Computed values

* SiO2 in Fddd: SevenNet-0 (machine-learned potential) cell volume per atom 14.0 Å³/atom; vs expt.: SiO2 (P3221): volume = 12.54 Å³/atom (diffraction)
* Ga2TeSe in Cm, monoclinic: optB88-vdW cell volume per atom 28.8 Å³/atom
* 2H-copper indium oxide in P63/mmc, hexagonal, under 8 GPa: DFT-PBE relative enthalpy ΔH vs. the P4mm polymorph -365.8 meV per atom
* delafossite AlAuO2 in R-3m, rhombohedral: DFT-PBEsol electron effective mass 0.56 m₀
* WSeTe in P63mc, hexagonal, -1.5% biaxial strain parallel to (0001): PBE+D3(BJ) calculated VBM–CBM gap 0.74 eV
* Fe4LaCe in F-43m, cubic: DFT-PBEsol (remark: doubtful) D_calc 9.069 g cm⁻³, mean nearest-neighbour distance 2.672 angstrom, a 7.166 angstrom, avg. NN distance at the Fe site (6 neighbors) 2.534 angstrom
* Sn2GeTe3 in P-3m1, trigonal, +1.6% biaxial strain parallel to (10-10): DFT-PBEsol elastic strain energy 3.873 meV per atom, average in-plane stress (tensile positive) 1.389 GPa
* CuAu-I ordered GaInAs2 in P-4m2, tetragonal: DFT-PBEsol ΔHf -0.25 eV/atom